| Formula | Space group | Method | Remark | Result | measured |
|---|---|---|---|---|---|
| Rh5FeSm2B2 | P4/mbm, tetragonal | DFT-r2SCAN | 4f moments left out | maximum local magnetic moment 3.53 Bohr magnetons; saturation magnetization 0.36 T; modulus of the electron spin polarization P(E_F) 27 %; ferromagnetic stabilization energy relative to the lowest competing magnetic order 43 meV per magnetic atom | - |
| ferric oxide | Pnnm, orthorhombic | DFT-HSE06 | - | maximum local magnetic moment 3.65 Bohr magnetons; saturation magnetization 0.00 T; ferromagnetic stabilization energy relative to the lowest competing magnetic order -348.8 meV per magnetic atom | Fe2O3 (R-3c): ordered moment = 4.6 μB (for Fe); Fe2O3 (γ, cubic spinel structure, Fd-3m): saturation magnetisation = 0.503 T (powder) |
| Ni5Ac | P6/mmm, hexagonal | DFT-r2SCAN | - | maximum local magnetic moment 0.50 Bohr magnetons; saturation magnetization 0.24 T; modulus of the electron spin polarization P(E_F) 56 %; ferromagnetic stabilization energy relative to the lowest competing magnetic order 25 meV per magnetic atom | - |
| PdLu2 | I4/mmm, tetragonal | r2SCAN+rVV10 | - | maximum local magnetic moment 0.20 Bohr magnetons; saturation magnetization 0.00 T; modulus of the electron spin polarization P(E_F) 0.00 %; ferromagnetic stabilization energy relative to the lowest competing magnetic order -6.8 meV per magnetic atom | - |
| NbHfS3 | C2/m, monoclinic | DFT-r2SCAN | - | maximum local magnetic moment 1.00 Bohr magnetons; saturation magnetization 0.00 T; modulus of the electron spin polarization P(E_F) 19 %; ferromagnetic stabilization energy relative to the lowest competing magnetic order -87 meV per magnetic atom | - |
| Ba4Ni3CrP8O28 | P1, triclinic | r2SCAN+U | the magnetic order is undecided | maximum local magnetic moment 2.98 Bohr magnetons; saturation magnetization 0.12 T; ferromagnetic stabilization energy relative to the lowest competing magnetic order -2 meV per magnetic atom | - |
| Ru3Nb5O16 | P-421m | DFT-r2SCAN | the magnetic order is undecided | maximum local magnetic moment 0.35 Bohr magnetons; saturation magnetization 0.04 T; modulus of the electron spin polarization P(E_F) 96 %; ferromagnetic stabilization energy relative to the lowest competing magnetic order 1 meV per magnetic atom | - |
| FeNaAs2O7 | P-1, triclinic | r2SCAN+U | - | maximum local magnetic moment 4.07 Bohr magnetons; saturation magnetization 0.00 T; ferromagnetic stabilization energy relative to the lowest competing magnetic order -8 meV per magnetic atom | - |
| Cr4C3 | Pm-3m | DFT-r2SCAN | - | maximum local magnetic moment 2.11 Bohr magnetons; saturation magnetization 0.00 T; modulus of the electron spin polarization P(E_F) 0.00 %; ferromagnetic stabilization energy relative to the lowest competing magnetic order -102 meV per magnetic atom | - |
| 2H-NbSe2 | P63/mmc | r2SCAN+rVV10 | the magnetic order is undecided | maximum local magnetic moment 0.54 Bohr magnetons; saturation magnetization 0.15 T; modulus of the electron spin polarization P(E_F) 55 %; ferromagnetic stabilization energy relative to the lowest competing magnetic order 2 meV per magnetic atom | - |
| Bi2Gd3O8 | Cm, monoclinic | DFT-r2SCAN | the magnetic order is undecided | maximum local magnetic moment 6.87 Bohr magnetons; saturation magnetization 0.00 T; ferromagnetic stabilization energy relative to the lowest competing magnetic order -4 meV per magnetic atom | - |
| Cu7Mo3O20ClH | P1, triclinic | DFT-HSE06 | the magnetic order is undecided | maximum local magnetic moment 0.75 Bohr magnetons; saturation magnetization 0.03 T; ferromagnetic stabilization energy relative to the lowest competing magnetic order -7 meV per magnetic atom | - |
| Ga6CoBa | P4/mmm, tetragonal | DFT-r2SCAN | - | maximum local magnetic moment 1.43 Bohr magnetons; saturation magnetization 0.00 T; modulus of the electron spin polarization P(E_F) 0.00 % | - |
| Hg7MoAs6P7 | R3, rhombohedral | r2SCAN+rVV10 | - | maximum local magnetic moment 1.81 Bohr magnetons; saturation magnetization 0.00 T; ferromagnetic stabilization energy relative to the lowest competing magnetic order -7 meV per magnetic atom | - |
| Cr3FeLi2O8 | C2/m, monoclinic | DFT-r2SCAN | the magnetic order is undecided | maximum local magnetic moment 3.18 Bohr magnetons; saturation magnetization 0.51 T; modulus of the electron spin polarization P(E_F) 62 % | - |
| ULiCsSe3 | Cmcm, orthorhombic | r2SCAN+rVV10 | - | maximum local magnetic moment 1.99 Bohr magnetons; saturation magnetization 0.00 T; ferromagnetic stabilization energy relative to the lowest competing magnetic order -19 meV per magnetic atom | - |
| Sn4Pt3Co | Cmce, orthorhombic | DFT-r2SCAN | - | maximum local magnetic moment 0.85 Bohr magnetons; saturation magnetization 0.00 T; modulus of the electron spin polarization P(E_F) 0.00 %; ferromagnetic stabilization energy relative to the lowest competing magnetic order -8 meV per magnetic atom | - |
| Fe3Nb3Si2 | R-3m, rhombohedral | DFT-r2SCAN | - | maximum local magnetic moment 2.40 Bohr magnetons; saturation magnetization 0.70 T; modulus of the electron spin polarization P(E_F) 16 %; ferromagnetic stabilization energy relative to the lowest competing magnetic order 12 meV per magnetic atom | - |
| TcAs23Te24Se24 | P1, triclinic | r2SCAN+rVV10 | - | maximum local magnetic moment 1.34 Bohr magnetons; saturation magnetization 0.00 T; ferromagnetic stabilization energy relative to the lowest competing magnetic order -3 meV per magnetic atom | - |
| W2NiLa6O13Cl5 | P-1, triclinic | r2SCAN+rVV10 | the magnetic order is undecided | maximum local magnetic moment 0.86 Bohr magnetons; saturation magnetization 0.03 T; ferromagnetic stabilization energy relative to the lowest competing magnetic order 0.0 meV per magnetic atom | - |
| Ru2MnTe | Fm-3m, cubic | DFT-r2SCAN | - | maximum local magnetic moment 3.89 Bohr magnetons; saturation magnetization 0.94 T; modulus of the electron spin polarization P(E_F) 89 %; ferromagnetic stabilization energy relative to the lowest competing magnetic order 176 meV per magnetic atom | - |
| UCaSb2 | R-3m, rhombohedral | DFT-r2SCAN | - | maximum local magnetic moment 2.40 Bohr magnetons; saturation magnetization 0.00 T; ferromagnetic stabilization energy relative to the lowest competing magnetic order -10 meV per magnetic atom | - |
| PtNiCo | P2/m, monoclinic | DFT-r2SCAN | - | maximum local magnetic moment 2.14 Bohr magnetons; saturation magnetization 0.99 T; modulus of the electron spin polarization P(E_F) 66 %; ferromagnetic stabilization energy relative to the lowest competing magnetic order 13 meV per magnetic atom | - |
| Ti5Hf3Sc | P-62m, hexagonal | DFT-r2SCAN | - | maximum local magnetic moment 0.56 Bohr magnetons; saturation magnetization 0.02 T; modulus of the electron spin polarization P(E_F) 15 % | - |